Computed values

Formula & Symmetry & System & Theory & Remark & K_0 [GPa] & expt. \\
\hline
Pb2Pd3Ge & R-3m & - & SevenNet-0 (machine-learned potential) & - & 87 & - \\
MgPb & R-3m & on the lattice of InPb & GGA-PBEsol & - & 26 & - \\
sphalerite-type cadmium telluride & - & - & rev-vdW-DF2 & - & 37 & bulk modulus 42.4 GPa (zincblende) \\
Cd5SSe4 & R3m & - & Stillinger-Weber (force field) & - & 55 & - \\
WReO6 & Cmmm & - & PET-OMAD-S (machine-learned potential) & - & 183 & - \\
In2SeS & P-1 & - & MACE-MPA-0+D3(BJ) (machine-learned potential) & - & 43 & - \\
rock-salt ScN & Fm-3m & - & GGA-PBE & - & 200 & bulk modulus 221 GPa (powder, synchrotron XRD in a diamond anvil cell to 53.9 GPa) \\
hafnium(IV) nitride (Hf3N4) & I-43d & - & PET-MAD-S 1.6 (machine-learned potential) & - & 143 & Hf3N4 (cubic (c-Hf3N4), I-43d): bulk modulus 227 GPa \\
La2Mn2I & P-6m2 & - & PET-OMat-S (machine-learned potential) & - & 40 & - \\
IrAl2 & P4/mmm & - & revPBE & - & 146 & - \\
InAlO3 & Pm-3m & - & GGA-PBE & - & 177 & - \\
niobium nitride (NbN) & Fm-3m & on the lattice of ZrN & PET-OMat-S (machine-learned potential) & - & 192 & unstrained NbN (Fm-3m): bulk modulus 292 GPa (single crystal, from measured single-crystal elastic constants) \\
Na3AlGeSe & Ima2 & - & SevenNet-0+D3(BJ) (machine-learned potential) & - & 22 & - \\
Hg2SeTe & P3m1 & - & MACE-MPA-0 (machine-learned potential) & - & 37 & - \\
TaCu5 & P6_322 & - & EAM (force field) & - & 132 & - \\
LuGa2AlO6 & Cm & - & SevenNet-l3i5+D3(BJ) (machine-learned potential) & doubtful: it relaxed to a cell whose proportions differ from the given one's by over 8% & 141 & - \\
TaVC2 & P6_3mc & - & PET-MAD-S 1.6 (machine-learned potential) & doubtful: the cell is unstable against strain in DFT & 214 & - \\
lithium aluminum telluride (LiAlTe2) & R-3m & - & LDA & - & 43 & - \\
Mg2ZnSTe2 & P3m1 & - & PET-OMat-S (machine-learned potential) & - & 39 & - \\
In6NP3Sb2 & P3m1 & - & MACE-MPA-0 (machine-learned potential) & - & 57 & - \\
Ca3NP & Pm-3m & - & MACE-MPA-0 (machine-learned potential) & - & 69 & - \\
PbFe2TiO6 & R3 & - & SevenNet-l3i5 (machine-learned potential) & - & 133 & - \\
BiGaO3 & P6_3/mmc & - & vdW-DF2 & - & 117 & - \\
Ru3Al & Fm-3m & - & LDA & - & 281 & - \\